Simulation summary

Formula	Symmetry	Case	Method	Calculated band gap [eV]	observed
orthorhombic Cu4LaSi4Sr	Cmmm	-	WC	0.00	-
PNO	I212121	-	LDA	5.08	-
rhombohedral Se3Y2	R-3c	on the lattice of Sc2Se3	HSE06	2.57	-
tetragonal CsLiNaS4Ta	I-4	-	SCAN0	4.53	-
BrH phase III	-	-	GW (G0W0 from PBE)	7.50	-
CdZnSn2O6	R3	on the lattice of CoZnSn2O6	HISS	4.68	-
solid hydrogen peroxide (HO)	-	+0.8% biaxial strain in the (110) plane	TASK	6.48	-
tetragonal AlGeMg6	P4/mmm	-	HSE06	0.00	-
trigonal Br6CsLiRbRh	P3m1	-	HSE06	3.07	-
trigonal Ga2InN3	P3m1	-1.2% biaxial strain in the (0001) plane	ωB97X	6.31	-
2H-MoTe2	-	+4.5% shear strain between [1-100] and [0001]	GW (G0W0 from PBEsol)	0.95	unstrained MoTe2 (2H, P63/mmc): band gap = 1.0 eV
calcite CaCO3	R-3c	+0.75% biaxial strain in the (10-10) plane	LDA	4.89	-
hexagonal-diamond Ge	-	-	GFN1-xTB (tight binding)	0.00	-
orthorhombic LaMg2Pd2	Fmmm	-	optB88-vdW	0.00	-
trigonal Al3Cu2	P-3m1	-	rSCAN	0.00	-
MgZrCu	P4/nmm	-	HSE06	0.00	-
α-OSn	-	-	r2SCAN+rVV10	0.00	band gap = 0.7 eV
orthorhombic MgPd2Pt2	Immm	on the lattice of Pt2Pd2Zn	HSE12	0.00	-
monoclinic F4K2OSTe	Cm	-	r2SCAN	2.64	-
monoclinic Hg2Mn2S3Te	Pm	-	LDA	0.00	-
monoclinic S2SnSr	P2_1/m	-	TASK	1.14	-
orthorhombic ordered Zn0.25Hg0.75Se	Amm2	-	HSE06	0.43	-
Cu2Ga2Se3S	C2	-	HSE06	1.55	CuGaS0.5Se1.5 (alloy, I-42d): optical gap = 1.67 eV (absorption)
tetragonal ordered GaAs0.8Sb0.2	I-4	-	r2SCAN0	1.98	-
tetragonal As2Ca4Cs3RbSb2	I4mm	-	r2SCAN+SOC	1.83	-
BaSbO3	R3	-	RS-DDH	4.00	BaSbO3 (breathing-distorted cubic perovskite, Fm-3m): smallest direct gap = 2.54 eV (powder, 300 K, diffuse reflectance spectroscopy)
tetragonal ordered AlP0.25As0.75	P-4m2	-	mTASK	2.54	-
trigonal CdS3TeZn3	P3m1	at 1 GPa	DD-RSH-CAM	1.58	-
tetragonal Ru3W	P4/mmm	-	PBEsol	0.00	-
tetragonal RuYZn2	I4/mmm	-	revTPSS	0.00	-
ScAgSe2	P-421m	-	vdW-DF-C09	0.56	-
V2TaSn	Cmcm	on the lattice of Ti2TaSn	r2SCAN	0.00	-